At the r2SCAN meta-GGA level, ScTa3C4 (Cmmm, orthorhombic) shows a volume of 11.3 Å³ per atom.
At the r2SCAN meta-GGA level, Cr2GeN (Cmcm, orthorhombic) shows a volume of 11.7 Å³ per atom.
At the r2SCAN+rVV10 level, La(OH)Br2 (P21/m) shows a volume of 20.6 Å³ per atom.
According to r2SCAN meta-GGA, La5GeSi2 (I4/mcm) has a volume of 28.5 Å³ per atom.
At the r2SCAN meta-GGA level, MnPd6Bi (P4/mmm, tetragonal) shows a volume of 16.0 Å³ per atom.
According to r2SCAN+rVV10, C10H26IKN2O6 (P-1, triclinic) has a volume of 9.0 Å³ per atom. Measurements on it find a volume of 9.58 Å³/atom (293 K, diffraction).
At the r2SCAN+rVV10 level, TlBiHg2Br4 (Cm, monoclinic) shows a volume of 33.1 Å³ per atom.
According to r2SCAN meta-GGA, Mn4SnSe8 (R-3m, rhombohedral) has a volume of 24.1 Å³ per atom.
According to r2SCAN meta-GGA, CaAlF5 (Immm) has a volume of 13.3 Å³ per atom. In the lab, CaAlF5 (C2/c) shows a volume of 13.09 Å³/atom (diffraction).
According to r2SCAN+rVV10, K2Pd3Te4 (Fmmm, orthorhombic) has a volume of 29.1 Å³ per atom.
At the r2SCAN meta-GGA level, Zr2Cu2Au (P4/mbm, tetragonal) shows a volume of 17.1 Å³ per atom.
According to r2SCAN meta-GGA, Au3Bi (P63/mmc, hexagonal) has a volume of 20.9 Å³ per atom.